First-principles data

Calculations on A-type Gd₂O₃ (+3.38% [1-100]/[0001] shear strain) with r2SCAN meta-GGA (remark: without LO-TO splitting) yield a maximum zone-center phonon frequency (no LO-TO splitting) of 483 cm⁻¹. In the lab, unstrained Gd2O3 (Ia-3) shows a highest zone-centre phonon of 569 cm⁻¹ (powder, Raman).
Calculations on Ge1 O4 Ti1 (space group P2₁/c, no. 14) with r2SCAN meta-GGA (remark: without LO-TO splitting) yield a maximum zone-center phonon frequency (no LO-TO splitting) of 821 cm⁻¹.
Calculations on PbCl2 (space group P21/m) (+1.5% biaxial strain in the (100) plane) with DFT (PBEsol) (remark: without LO-TO splitting) yield a maximum zone-center phonon frequency (no LO-TO splitting) of 188 cm⁻¹.
Calculations on BiO₂ (bismuth oxide) (space group C2/c, no. 15) (+3% [001] uniaxial strain) with DFT (PBEsol) (remark: without LO-TO splitting) yield a maximum zone-center phonon frequency (no LO-TO splitting) of 642 cm⁻¹.
With MACE-MPA-0 (machine-learned potential), we obtain for As2 Ga4 N1 Sb1 (space group I-42m, no. 121) (1.5 GPa) (remark: without LO-TO splitting) a maximum zone-center phonon frequency (no LO-TO splitting) of 353 cm⁻¹.
Calculations on Ni₃Zn intermetallic (space group Pm-3m, no. 221) (constrained to the Ni₃Al lattice) with DFT (PBEsol) (remark: without LO-TO splitting) yield a maximum zone-center phonon frequency (no LO-TO splitting) of 286 cm⁻¹.
With MACE-MPA-0 (machine-learned potential), we obtain for C6 Li2 N6 Ru1 Zn1 (space group Fm-3m, no. 225) (remark: without LO-TO splitting) a maximum zone-center phonon frequency (no LO-TO splitting) of 2149 cm⁻¹.
Calculations on TaWNbRu intermetallic (space group F-43m, no. 216) with PET-OMAD-S (machine-learned potential) (remark: without LO-TO splitting) yield a maximum zone-center phonon frequency (no LO-TO splitting) of 246 cm⁻¹.
Calculations on BaZn₃O₄ (barium zinc oxide) (space group Cmmm, no. 65) with DFT (PBEsol) (remark: without LO-TO splitting) yield a maximum zone-center phonon frequency (no LO-TO splitting) of 583 cm⁻¹.
With HSE06 hybrid DFT, we obtain for C2 Cr1 Mo1 Ta1 V1 (space group P4mm, no. 99) (remark: without LO-TO splitting) a maximum zone-center phonon frequency (no LO-TO splitting) of 727 cm⁻¹.
Calculations on Mg₂CuAl intermetallic (space group Amm2, no. 38) with DFT (PBEsol) (remark: without LO-TO splitting) yield a maximum zone-center phonon frequency (no LO-TO splitting) of 340 cm⁻¹.
Calculations on SrNiSeO6 (space group P312) with r2SCAN meta-GGA (remark: without LO-TO splitting) yield a maximum zone-center phonon frequency (no LO-TO splitting) of 723 cm⁻¹.
With MACE-MPA-0+D3(BJ) (machine-learned potential), we obtain for Br1 S1 Sb1 (space group C2/m, no. 12) (8 GPa) (remark: without LO-TO splitting) a maximum zone-center phonon frequency (no LO-TO splitting) of 346 cm⁻¹.
Calculations on Zr₂PdCu₃Al₂ intermetallic (space group P3m1, no. 156) with DFT (PBEsol) (remark: without LO-TO splitting) yield a maximum zone-center phonon frequency (no LO-TO splitting) of 328 cm⁻¹.
Calculations on Al (space group P6/mmm, no. 191) with MACE-MPA-0 (machine-learned potential) (remark: without LO-TO splitting) yield a maximum zone-center phonon frequency (no LO-TO splitting) of 308 cm⁻¹.
Calculations on MoNb₂Al₉ intermetallic (space group Fmmm, no. 69) with PET-MAD-S 1.6 (machine-learned potential) (remark: without LO-TO splitting) yield a maximum zone-center phonon frequency (no LO-TO splitting) of 389 cm⁻¹.
With MACE-MPA-0+D3(BJ) (machine-learned potential), we obtain for Hf₂TiS₆ (hafnium titanium sulfide) (space group P-3m1, no. 164) ((0001) plane strained biaxially by -1%) (remark: without LO-TO splitting) a maximum zone-center phonon frequency (no LO-TO splitting) of 351 cm⁻¹.
Calculations on O1 Rb2 Se2 Zn2 (space group C2/m, no. 12) (ε = +2% along [100], all other strain components zero) with DFT (PBEsol) (remark: without LO-TO splitting) yield a maximum zone-center phonon frequency (no LO-TO splitting) of 610 cm⁻¹.
With rev-vdW-DF2, we obtain for α-HgS ((0001) plane strained biaxially by +2%) (remark: without LO-TO splitting) a maximum zone-center phonon frequency (no LO-TO splitting) of 325 cm⁻¹. When unstrained HgS (P3121) is measured, the highest zone-centre phonon is 342 cm⁻¹ (Raman and infrared spectroscopy).
Calculations on β-TaNO (space group P21/c) (+1.6% biaxial strain in the (010) plane, other dimensions held) with r2SCAN meta-GGA (remark: without LO-TO splitting) yield a maximum zone-center phonon frequency (no LO-TO splitting) of 820 cm⁻¹. Experimentally, unstrained TaNO (P21/c) has a highest zone-centre phonon of 835 cm⁻¹ (powder, Raman at ambient conditions).
Calculations on B1 Cl1 Se1 (space group Amm2, no. 38) (-1% [010] uniaxial strain) with r2SCAN+D3(BJ) (remark: without LO-TO splitting) yield a maximum zone-center phonon frequency (no LO-TO splitting) of 989 cm⁻¹.
With DFT (PBEsol), we obtain for NaCuS (sodium copper sulfide) (space group P4/nmm, no. 129) (remark: without LO-TO splitting) a maximum zone-center phonon frequency (no LO-TO splitting) of 268 cm⁻¹.
With r2SCAN meta-GGA, we obtain for C1 Ga1 Lu1 O1 (space group R-3m, no. 166) (remark: without LO-TO splitting) a maximum zone-center phonon frequency (no LO-TO splitting) of 670 cm⁻¹.
With r2SCAN meta-GGA, we obtain for MgPb2S3 (space group Immm) (remark: without LO-TO splitting) a maximum zone-center phonon frequency (no LO-TO splitting) of 247 cm⁻¹.
With rVV10, we obtain for Pt2 Se4 Te2 V1 (space group C2/m, no. 12) (remark: without LO-TO splitting) a maximum zone-center phonon frequency (no LO-TO splitting) of 224 cm⁻¹.
With HSE06 hybrid DFT, we obtain for TlK₂InCl₄ (thallium potassium indium chloride) (space group P2/m, no. 10) (remark: without LO-TO splitting) a maximum zone-center phonon frequency (no LO-TO splitting) of 146 cm⁻¹.
Calculations on wulfenite (PbMoO₄) with DFT (PBEsol) (remark: without LO-TO splitting) yield a maximum zone-center phonon frequency (no LO-TO splitting) of 867 cm⁻¹. When PbMoO4 (I41/a) is measured, the highest zone-centre phonon is 876 cm⁻¹ (tetragonal wulfenite, powder, Raman spectroscopy).
With PET-OMat-S (machine-learned potential), we obtain for MnAuGa intermetallic (space group P6₃/mmc, no. 194) (remark: without LO-TO splitting) a maximum zone-center phonon frequency (no LO-TO splitting) of 200 cm⁻¹.
With DFT (PBEsol), we obtain for BaMgIn₂ intermetallic (space group Fm-3m, no. 225) (remark: without LO-TO splitting) a maximum zone-center phonon frequency (no LO-TO splitting) of 138 cm⁻¹.
Calculations on full-Heusler Ba₂AuSb with PET-OMat-S (machine-learned potential) (remark: without LO-TO splitting) yield a maximum zone-center phonon frequency (no LO-TO splitting) of 89 cm⁻¹.
With DFT (PBEsol), we obtain for Zr2NbCo2 (space group Immm) (+1.2% biaxial strain in the (001) plane) (remark: without LO-TO splitting) a maximum zone-center phonon frequency (no LO-TO splitting) of 242 cm⁻¹.
Calculations on C2 In4 S1 Se1 (space group I-4, no. 82) with DFT (PBEsol) (remark: without LO-TO splitting) yield a maximum zone-center phonon frequency (no LO-TO splitting) of 614 cm⁻¹.